Calculated properties

C9H7N5 (P-1, No. 2), under 1.5 GPa by r²SCAN+D3(BJ)-ATM -> computed smallest direct gap 3.794 eV
Fr4K2ICl5 (P-3m1) by PBEsol -> hole mass (harmonic mean over directions) 1.685 m_e
LaCo2 (Fd-3m, No. 227), FM state by vdW-DF-C09 -> computed band gap 0.00 eV
vacancy-ordered double perovskite cesium tellurium bromide, -0.75% uniaxial deformation along [001] by HSE06 -> volume 39.1 Å³ per atom [observed: unstrained Cs2TeBr6 (Fm-3m): volume = 35.71 Å³/atom (diffraction)]
MoPt2Te6 (C2/m, No. 12) by PBEsol+DMFT -> largest lasting moment of a d shell in the paramagnet 2.398 μB, largest instantaneous moment of a d shell 2.793 μB
CsO2I (C2/c, No. 15) by r2SCAN (remark: without LO-TO splitting) -> top optical phonon 703 cm⁻¹
YHfPt6 (P4/mmm, No. 123) by MACE-MPA-0 (machine-learned potential) -> shear modulus (Hill average) 91.40 GPa, Young's modulus (Hill average) 240.5 GPa, elastic constant C11 310.4 GPa, elastic constant C12 170.6 GPa, elastic constant C13 170.4 GPa, elastic constant C33 315.7 GPa
carbon tetrafluoride (CF4) (Cmc21, No. 36) by rev-vdW-DF2 -> mean electron mass 0.68 electron masses
Ba2SH2 (I4/mmm) by TASK -> mean electron mass 0.62 electron masses
GaSnBi2 (Fm-3m, No. 225) by SevenNet-l3i5 (machine-learned potential) -> elastic constant C11 31.17 GPa, elastic constant C12 40.72 GPa, elastic constant C44 -2.01 GPa
MgAl2SiO6 (R-3, No. 148) by r2SCAN -> elastic Debye temperature 993.7 K
Y3Co2Zn4 (P-6, No. 174) by PET-OMat-S (machine-learned potential) -> volume 18.6 Å³ per atom
Ag2CuRu2 (I4/mmm, No. 139) by r2SCAN -> energy of formation 0.26 eV per atom
Ga5P2As2Sb (C2, No. 5) by M11 -> computed band gap 5.54 eV
YPdP (P-6m2) by LDA -> density of states within about 0.2 eV of the Fermi level 0.410 states/eV per atom, mean Fermi velocity 4.644 10⁵ m/s
Ba3NbFe2S9 (P-3m1, No. 164), under 2 GPa by r2SCAN -> density of states within about 0.4 eV of the Fermi level 0.417 states/eV per atom, spin polarisation near the Fermi level -26.71 %, largest spin moment on one atom 3.415 μB
Sr2Lu2O5 (P4/mmm, No. 123) by MS2 -> computed band gap 2.40 eV
BaSnO2 (Pmmn) by r²SCAN+rVV10 -> median energy of the optical transitions 5.731 eV
KBaAs (P-62m, No. 189) by PBEsol -> lowest optical phonon at the zone centre (negative if imaginary) 41.73 cm⁻¹
orthorhombic iron disilicide by r2SCAN -> bulk modulus 197 GPa [observed: bulk modulus = 243.5 GPa]
NaGdRuH6 (F-43m, No. 216) by PBEsol+U+SOC (remark: doubtful) -> mean electron mass 0.63 electron masses
ZrVMoN3 (I4mm, No. 107), in the unit cell of ZrTiMoN3 by SCAN (remark: doubtful: the cells may be in different spin or electronic states, so their differences needn't come from the stated change) -> density of states within about 0.2 eV of the Fermi level 0.417 states/eV per atom
Sc5Pt4Li (P4/mmm) by vdW-DF2 -> density of states within about 0.2 eV of the Fermi level 0.756 states/eV per atom
NbMo (Pm-3m, No. 221) by r2SCAN -> volume 16.7 Å³ per atom
Sc5Ag4Li (P4/mmm, No. 123) by HSEsol -> volume 19.7 Å³ per atom
matlockite-type BaFI by PBEsol -> lowest optical phonon at the zone centre (negative if imaginary) 65.95 cm⁻¹, mean electronic relative permittivity 3.903, long-wavelength refractive index (mean over directions) 1.976, birefringence (extraordinary less ordinary index) -0.049
WRu6Al5 (Cmmm, No. 65) by HSE06 -> computed band gap 0.00 eV
CsO2Cl (Cmcm, No. 63), +3% equibiaxial strain in (100) by optB88-vdW -> computed smallest direct gap 2.834 eV
Mg3In2Ga3 (Immm) by PBEsol -> energy of formation -0.09 eV per atom
V5Tl (Cmmm, No. 65) by N12 -> volume 14.4 Å³ per atom
tristrontium dibismuthide (Sr3Bi2) (R-3c, No. 167) by HSE06 -> computed smallest direct gap 1.096 eV
PtCo4Ni3 (Pmm2, No. 25) by PBEsol+DMFT -> largest lasting moment of a d shell in the paramagnet 1.189 μB, largest instantaneous moment of a d shell 1.729 μB, mass enhancement of the quasiparticles 2.533